Computed values

Task: estimate the DFT-PBEsol result for Ag2InTm (#225).
Answer: net magnetic moment μ 0.35 μB per atom

Task: estimate the DFT-PBE result for Al5Ga2N8Sc (#111).
Answer: ρ 3.930 g/cm³, ⟨dNN⟩ 1.929 Å, a-axis lattice constant 4.489 Å, lattice parameter c 9.044 Å and average distance from the Sc site to its 4 nearest neighbors 2.072 Å

Task: estimate the DFT-r2SCAN result for Ge3Si (P-6m2).
Answer: mean atomic volume 22.0 Å^3/atom

Q: What does LAK give for rocksalt manganese telluride (#225) (remark: not the ground state)?
A: The theoretical Eg is 0.00 eV.
When MnTe (P63/mmc) is measured, the band gap is 1.3 eV (roughly, an indirect gap, at liquid-helium temperature, on a bulk sample).

Q: What does r2SCAN+rVV10 give for NbP (I41md) (-3% biaxial strain in the (001) plane)?
A: The theoretical Eg is 0.00 eV.
Measurements on unstrained NbP (non-centrosymmetric tetragonal, I41md) find a band gap of 0 eV (metallic, no gap).

Task: estimate the DFT-PBE result for BaGeO6Zr2 (#25).
Answer: mean atomic volume 14.9 Å^3/atom

Task: estimate the mBJ result for AgHgSbS3 (Cc) (on the lattice of AgHgAsS3).
Answer: mh* (harmonic average over directions) 0.776 m_0

Q: What does SCAN give for HgPb4Rh (#97) (uniaxially strained by -0.75% along [100])?
A: The theoretical Eg is 0.00 eV.

Task: estimate the DFT-PBE result for tetragonal tungsten disilicide.
Answer: mean atomic volume 13.7 Å^3/atom
As measured, WSi2 (I4/mmm) has a volume of 13.48 Å³/atom (diffraction).

Task: estimate the rVV10 result for GaAs (P63/mmc) (remark: doubtful).
Answer: N(E) within ~0.2 eV of EF 0.181 states/eV per atom

Q: What does MACE-MPA-0 (machine-learned potential) give for N7TaV6 (#148)?
A: The mean atomic volume is 8.9 Å^3/atom.

Task: estimate the PET-MAD-S 1.6 (machine-learned potential) result for C7NbTa6 (#166) (ε_biax = +2% in the (0001) plane).
Answer: mean atomic volume 11.3 Å^3/atom

Task: estimate the RPBE result for fluorite-type platinum dialuminide (#225) (ε_biax = +1% in the (001) plane).
Answer: theoretical Eg 0.00 eV
Experimentally, unstrained PtAl2 (Fm-3m) has a band gap of 0 eV (a metal, no gap).

Q: What does SCAN give for FeMnNi6 (#123) (remark: doubtful: it includes the strain energy of another functional's geometry)?
A: The E_form is -0.20 eV per atom.

Q: What does DFT-r2SCAN give for MgPt (#198)?
A: The a-axis lattice constant is 5.039 Å, the ρ is 11.39 g/cm³ and the ⟨dNN⟩ is 2.644 Å.
As measured, MgPt (P213) has a = 4.863 Å (FeSi type (B20)).

Task: estimate the PET-MAD-S 1.6 (machine-learned potential) result for full-Heusler AlRu2Ta.
Answer: incompressibility 218 GPa

Task: estimate the r2SCAN+rVV10 result for hcp iron (#194) (ε_biax = +1.5% in the (0001) plane) (remark: without LO-TO splitting).
Answer: highest phonon wavenumber at q = 0 (without LO–TO splitting) 346 cm^-1

Task: estimate the DFT (LDA) result for fluorite-type nickel disilicide (ε_biax = -0.8% in the (110) plane).
Answer: N(E) within ~0.2 eV of EF 0.292 states/eV per atom, Fermi-surface average of vF 6.441 10⁵ m/s and strain energy per atom 1.439 meV/atom

Task: estimate the DFT-r2SCAN result for C3Ta2Zr (#15).
Answer: N(E) within ~0.4 eV of EF 0.271 states/eV per atom and energy relative to the Immm ordering 0.193 meV/atom

Task: estimate the MACE-MPA-0 (machine-learned potential) result for Mo2N3Ti (#187).
Answer: incompressibility 364 GPa

Q: What does MACE-MPA-0 (machine-learned potential) give for MnNbP2 (#164)?
A: The min. optical phonon freq. at Γ (imag. as negative) is 180.6 cm^-1.

Q: What does DFT-PBEsol give for HgTiO3 (mercury titanate) (#167) (uniaxially strained by -1% along [1-100])?
A: The a-axis lattice constant is 5.340 Å, the lattice parameter c is 13.68 Å, the ρ is 8.686 g/cm³, the ⟨dNN⟩ is 2.022 Å, the smallest first-neighbour distance of oxygen is 1.967 Å and the longest O–neighbour distance in the first coordination sphere is 1.979 Å.
Experimentally, unstrained HgTiO3 (R-3c) has a = 5.378, c = 13.604 Å (X-ray diffraction).

Q: What does PBE+U give for CaF6MnZn (#163)?
A: The E_form is -3.27 eV per atom.

Task: estimate the DFT-PBEsol result for N3Ti2Zr (#63).
Answer: ρ 6.179 g/cm³, ⟨dNN⟩ 2.116 Å, a-axis lattice constant 4.351 Å, unit cell dimension b 12.99 Å and lattice parameter c 4.354 Å